Calculated properties

Compound & Space group & System & Theory & Result & lab value \\
\hline
Hf3Ti3C4 & P3m1 & at 12 GPa & LDA & N(E) within ~0.2 eV of E_F 0.417 states/eV per atom & - \\
hexagonal diamond elemental silicon & P6₃/mmc & - & EDIP (force field) & shear modulus (VRH average) 64.45 GPa; Hill Young's modulus E_H 159.3 GPa; total-energy difference E − E_Ia3̄ -224.4 meV/atom; ν_VRH 0.236; empirical-model Hv 9.732 GPa; polycrystalline longitudinal sound velocity 8.946 km/s & Si (Fd-3m): shear modulus = 67 GPa (polycrystal, 298 K), Young's modulus = 160 GPa (roughly), Poisson's ratio = 0.23 (substrate, approximate), longitudinal speed of sound = 8430 m/s; Si (cubic, Fd-3m): Knoop hardness = 1150 kgf/mm² (298 K) \\
α-quartz germanium(IV) oxide & - & (0001) biaxial strain, ε = +3% & revPBE & m_e* 0.44 m₀ & - \\
TaSi₅C₆ & P3m1 & - & AM05 & theoretical electronic band gap 0.00 eV & - \\